With DFT-PBE, we obtain for the Ga_Si defect in orthorhombic PtSi (1 in every 16 substituted) (remark: doubtful: it includes the strain energy of another functional's geometry) a substitution energy of -0.3 eV. Calculations on θ-TaN(11-20) (space group P-6m2) (7.3 Å thick) with WC (remark: doubtful: it includes the strain energy of another functional's geometry) yield a surface energy of 3.6 J/m2. With DFT-PBE, we obtain for monoclinic ZrTi2N3 (space group C2/m) a lattice constant a of 5.370 Å, a lattice constant b of 9.299 Å and a lattice constant c of 3.094 Å. Calculations on an ultrathin sheet of β-InSe (thickness of 3 layers) with HSE06@PBE yield an electron affinity of 4.5 eV. In experiments on InSe (layered, R3m), the electron affinity is 4.45 eV (few layers).